DFT results

L12 TiCo3 (Pm-3m) by DFT (r2SCAN) => largest atomic moment 1.33 μB, magnetisation 0.71 T, size of the spin polarisation at Fermi level 93 %
VW2B4 (Immm) by DFT (r2SCAN) => largest atomic moment 0.46 μB, magnetisation 0.00 T, size of the spin polarisation at Fermi level 0.0 %, lead of parallel spins over the best other order -10 meV per magnetic atom
PuNiAl (P-62m) by DFT (r2SCAN) => largest atomic moment 4.67 μB, magnetisation 0.00 T, size of the spin polarisation at Fermi level 0.0 %, lead of parallel spins over the best other order -81 meV per magnetic atom
Ce2SnS5 (Pbam) by DFT (r2SCAN) (remark: the magnetic order is undecided) => largest atomic moment 0.90 μB, magnetisation 0.12 T, size of the spin polarisation at Fermi level 81 %, lead of parallel spins over the best other order 2 meV per magnetic atom; vs expt.: ordered moment 1.15 μB (for Ce, in the basal plane, 1.8 K, SQUID magnetometry)
Gd3Sc3IrPd2 (P-62m) by DFT (r2SCAN) => largest atomic moment 7.23 μB, magnetisation 1.36 T, size of the spin polarisation at Fermi level 17 %, lead of parallel spins over the best other order 51 meV per magnetic atom
Heusler Co2FeGe (Fm-3m) by DFT (r2SCAN) => largest atomic moment 3.12 μB, magnetisation 1.51 T, size of the spin polarisation at Fermi level 100 %, lead of parallel spins over the best other order 179 meV per magnetic atom; vs expt.: saturation moment per atom 1.385 μB (full-Heusler)
ytterbium dicarbide (YbC2) (I4/mmm) by r²SCAN+rVV10 (remark: the magnetic order is undecided) => largest atomic moment 0.31 μB, magnetisation 0.00 T, size of the spin polarisation at Fermi level 0.0 %, lead of parallel spins over the best other order -2 meV per magnetic atom
ZrSb (Cmcm) by DFT (r2SCAN) (remark: the magnetic order is undecided) => largest atomic moment 0.08 μB, magnetisation 0.03 T, size of the spin polarisation at Fermi level 28 %, lead of parallel spins over the best other order 0.0 meV per magnetic atom
NaBiNi2O6 (P312) by r²SCAN+U => largest atomic moment 1.65 μB, magnetisation 0.00 T, lead of parallel spins over the best other order -1 meV per magnetic atom
pyrite-type nickel diselenide by r²SCAN+rVV10 => largest atomic moment 1.19 μB, magnetisation 0.00 T, size of the spin polarisation at Fermi level 0.0 %
Cs4NaGdO4 (I222) by DFT (r2SCAN) (remark: the magnetic order is undecided) => largest atomic moment 6.80 μB, magnetisation 0.33 T, lead of parallel spins over the best other order -0.1 meV per magnetic atom
GdB2C2 (P4/mbm) by DFT (r2SCAN) => largest atomic moment 6.97 μB, magnetisation 0.00 T, size of the spin polarisation at Fermi level 0.0 %, lead of parallel spins over the best other order -6 meV per magnetic atom
Ca2Fe12P7 (P-6) by DFT (r2SCAN) (remark: the magnetic order is undecided) => largest atomic moment 2.93 μB, magnetisation 0.15 T, size of the spin polarisation at Fermi level 21 %, lead of parallel spins over the best other order -54 meV per magnetic atom
Eu2H3I (P-3m1) by DFT (r2SCAN) (remark: the magnetic order is undecided) => largest atomic moment 6.67 μB, magnetisation 1.47 T, lead of parallel spins over the best other order 1 meV per magnetic atom
Ba4Cu2O7 (C2/m) by DFT (r2SCAN) (remark: the magnetic order is undecided) => largest atomic moment 0.25 μB, magnetisation 0.04 T, size of the spin polarisation at Fermi level 63 %, lead of parallel spins over the best other order 0.0 meV per magnetic atom
Ni4SiP (P4/mmm) by DFT (r2SCAN) (remark: the magnetic order is undecided) => largest atomic moment 0.07 μB, magnetisation 0.04 T, size of the spin polarisation at Fermi level 2 %, lead of parallel spins over the best other order 0.0 meV per magnetic atom
LaNi2ThN4 (I-42m) by DFT (r2SCAN) => largest atomic moment 0.30 μB, magnetisation 0.12 T, size of the spin polarisation at Fermi level 71 %, lead of parallel spins over the best other order 6 meV per magnetic atom
CoNiSi (Pnma) by DFT (r2SCAN) => largest atomic moment 0.56 μB, magnetisation 0.23 T, size of the spin polarisation at Fermi level 37 %, lead of parallel spins over the best other order 7 meV per magnetic atom
chromium sulfide bromide (CrSBr) (Pmmn) by r²SCAN+rVV10 (remark: the magnetic order is undecided) => largest atomic moment 2.78 μB, magnetisation 0.52 T, lead of parallel spins over the best other order 0.0 meV per magnetic atom; vs expt.: ordered moment 3.09 μB (orthorhombic FeOCl-type, for Cr, 1.8 K, neutron powder diffraction), saturation moment per atom 0.9167 μB (orthorhombic layered van der Waals, single crystal, in a saturating field, magnetization)
CeRh6Si4 (P-6m2) by DFT (r2SCAN) (remark: the magnetic order is undecided) => largest atomic moment 0.30 μB, magnetisation 0.00 T, size of the spin polarisation at Fermi level 0.0 %, lead of parallel spins over the best other order -1 meV per magnetic atom
GeRu2Mo4Se8 (P-1) by r²SCAN+rVV10 (remark: the magnetic order is undecided) => largest atomic moment 0.11 μB, magnetisation 0.03 T, size of the spin polarisation at Fermi level 7 %, lead of parallel spins over the best other order 1.4 meV per magnetic atom
C1b MnPtSb by DFT (r2SCAN) => largest atomic moment 4.12 μB, magnetisation 0.81 T, size of the spin polarisation at Fermi level 43 %, lead of parallel spins over the best other order 125 meV per magnetic atom; vs expt.: ordered moment 4.02 μB (for Mn, XMCD sum rules), saturation magnetisation 0.691 T (bulk value, approximate)
ThScSb (I4/mmm) by r²SCAN+rVV10 => largest atomic moment 0.56 μB, magnetisation 0.00 T, size of the spin polarisation at Fermi level 0.0 %, lead of parallel spins over the best other order -8 meV per magnetic atom
rock-salt VN (Fm-3m) by r²SCAN+rVV10 => largest atomic moment 1.03 μB, magnetisation 0.00 T, size of the spin polarisation at Fermi level 0.0 %, lead of parallel spins over the best other order -131 meV per magnetic atom